Calculations on YGeTe3 (space group R-3) with DFT-r2SCAN yield a density of 5.12 g/cm³, an energy above competing phases of -15 meV/atom and a cohesive energy of 3.85 eV/atom.

Measurements on BiPO4 (P21/m) find an optical gap of 4.2 eV (from a Tauc plot for an indirect gap, at an unstated temperature, by diffuse reflectance, on a powder). Calculations on high-temperature monoclinic BiPO$_{4}$ with DFT-HSE06 yield a calculated band gap of 5.23 eV.

Calculations on the (10$\bar{1}$0) surface plane of wurtzite CdSe with r2SCAN+rVV10 yield a surface energy of 0.43 J/m².

Calculations on BiSb$_{2}$AsO$_{6}$ (space group No. 2) with DFT-r2SCAN yield a shear modulus of 11 GPa and a Young's modulus of 27 GPa.

Calculations on AgZnSeBr (space group No. 29) with DFT-HSE06 yield a calculated least direct gap of 2.43 eV and a calculated band gap with spin-orbit coupling of 2.31 eV.

Calculations on CaY5Al3 (space group Pnma) with DFT-r2SCAN yield a bulk modulus of 52 GPa.

With r2SCAN+rVV10, we obtain for Sn3GeSe4 (space group Pmc21) a calculated band gap of 0.95 eV.

In experiments on ZrN (Fm-3m), the density is 7.32 g/cm³ (theoretical density). In experiments on ZrN (NaCl type, Fm-3m), the cohesive energy is 7.52 eV per atom. With DFT-r2SCAN, we obtain for ZrN (space group No. 194) (without spin polarization) a density of 7.23 g/cm³, a cohesive energy of 7.19 eV/atom and a states at Fermi level of 0.10 per eV per atom.

With r2SCAN+rVV10, we obtain for the (101) surface of RbKSn2 (space group I41/acd) a surface energy of 0.32 J/m².

Calculations on Cs$_{2}$MgTe$_{2}$ (space group No. 72) with DFT-HSE06 yield a calculated least direct gap of 3.38 eV and a calculated band gap with spin-orbit coupling of 3.08 eV.

In experiments on AlWO4 (C2/m), the density is 7.69 g/cm³ (single crystal). Calculations on AlWO$_{4}$ (space group No. 12) with DFT-HSE06 yield a calculated least direct gap of 2.39 eV, a density of 7.73 g/cm³ and an energy above competing phases of -12 meV/atom.

Calculations on Pd$_{3}$Al$_{4}$ (space group No. 166) with DFT-r2SCAN yield a volume of 15.3 Å³ per atom.